Task: estimate the GGA-PBEsol result for MnNi (Cmmm, orthorhombic) (remark: doubtful).
Answer: longitudinal wave velocity of the polycrystalline aggregate 5.953 km s⁻¹, speed of sound (shear waves, polycrystal) 3.416 km s⁻¹ and Debye temperature derived from elastic moduli 506.6 K
In experiments on MnNi (L1_0, P4/mmm), the Debye temperature is 422 K (calorimetric, low-temperature specific heat).

Task: estimate the HISS result for CuAu-I-type PtMn (+2.25% [100] uniaxial strain).
Answer: calculated band-gap energy 0.0 eV
In experiments on unstrained PtMn (P4/mmm), the band gap is 0 eV (metallic, no gap).